Q: What does GGA-PBEsol give for a two-dimensional crystal of SnHfS$_{2}$Se$_{2}$?
A: The computed band-gap energy is 0.00 eV.

Q: What does GW (G₀W₀@PBE) give for Si$_{3}$Ge$_{5}$ (P$\bar{4}$3m)?
A: The computed band-gap energy is 0.96 eV.

Task: estimate the DFT-LDA result for Mg$_{3}$S$_{2}$Se (P$\bar{3}$m1) (-2% (11$\bar{2}$0) biaxial strain).
Answer: computed band-gap energy 1.80 eV

Task: estimate the HSE06@PBE result for InGaSe$_{2}$ (R3m).
Answer: computed band-gap energy 0.97 eV

Task: estimate the GW (G₀W₀@PBE) result for half-Heusler TiCoSb (F-43m).
Answer: computed band-gap energy 1.39 eV

Q: What does PW91 give for Ca$_{2}$AgInO$_{4}$ (P4/mmm)?
A: The computed band-gap energy is 1.30 eV.

Task: estimate the HSE result for HfZr$_{2}$SnO$_{8}$ (C222).
Answer: computed band-gap energy 5.77 eV

Experiment gives unstrained ZrTiO4 (alloy, Pbcn) a band gap of 3.65 eV (diffuse reflectance at room temperature).
Task: estimate the DFT-LDA result for zirconium titanate (Cm) (uniaxial strain ∥ [010]: +1.6%).
Answer: computed band-gap energy 3.11 eV

When Ga2PAs (alloy, F-43m) is measured, the band gap is 2.0 eV (300 K).
Task: estimate the GW (G₀W₀@PBE) result for Ga2PAs (P3m1).
Answer: computed band-gap energy 1.19 eV

In the lab, CeIr5 (P6/mmm) at ambient pressure shows a band gap of 0 eV (a metal, no gap).
Task: estimate the GGA-PBEsol result for CeIr$_{5}$ (P6/mmm) (pressurized to 5 GPa).
Answer: computed band-gap energy 0.00 eV

Measurements on unstrained BiPO4 (phase not stated) find a band gap of 3.85 eV.
Task: estimate the HSE06@PBE result for bismuth phosphate (Cmcm) (+1.5% (010) biaxial strain).
Answer: computed band-gap energy 5.21 eV

Q: What does r²SCAN give for Zr$_{2}$N (P4$_{2}$/mnm)?
A: The computed band-gap energy is 0.00 eV.